BaNdCo2O5 (Pmmm): calculated and measured properties

Volume. Calculations give 13.07 Å³/atom with DFT (r2SCAN). Experiment gives 13.04 Å³/atom (diffraction).